barium fluorozirconate (Fm-3m) by PBEsol -> volume per atom 24.0 Å³/atom; vs expt.: BaZrF6 (Cmme): volume = 15.02 Å³/atom (293 K, diffraction)
VIr3Ga2 (P4/mmm), 5 GPa by HSE06 -> volume per atom 13.4 Å³/atom
TiVO3 (Pm-3m) by WC (remark: not the ground state) -> DOS near E_F (about ±0.2 eV) 0.749 states/eV per atom, spin polarisation near the Fermi level 99.54 %, maximum site-projected spin moment 2.620 Bohr magnetons
CdAl2O4 (Imma), on the lattice of CdFe2O4 by PBEsol -> hole effective mass m_h* harmonically averaged over directions 1.141 m0, Hill-averaged shear modulus G_H 74.27 GPa, aggregate Young's modulus Y (VRH) 189.0 GPa, Poisson's ratio ν_H in the Hill approximation 0.272, speed of sound (longitudinal, polycrystalline) 7.014 km/s
Au7Mn2 (P-31m) by HSE06 (remark: not the ground state) -> calculated bandgap energy 0.00 eV
MgGeO3 (Pbca), -2.25% biaxial strain in the (001) plane by MVS -> electron effective mass 0.40 m0
MnP2 (P6/mmm) by optB88-vdW (remark: not the ground state; doubtful: this method may have relaxed the cell to another structure than the given one) -> volume per atom 14.7 Å³/atom
YRu3Si2 (P6/mmm), ε_biax = -1% in the (10-10) plane by PBEsol -> volume per atom 15.6 Å³/atom
CuAl8 (I4/mmm), +1% biaxial strain in the (001) plane by WC -> DOS near E_F (about ±0.2 eV) 0.335 states/eV per atom
CdZn5S6 (R3) by PBEsol -> electron effective mass 0.16 m0
Mo4SnSTe9 (Cm) by GAM (remark: doubtful: it includes the strain energy of another functional's geometry) -> formation energy 0.06 eV per atom
zirconium monogermanide (Pnma), ε_biax = -0.75% in the (001) plane by rMS-RPBEl -> DOS near E_F (about ±0.2 eV) 0.228 states/eV per atom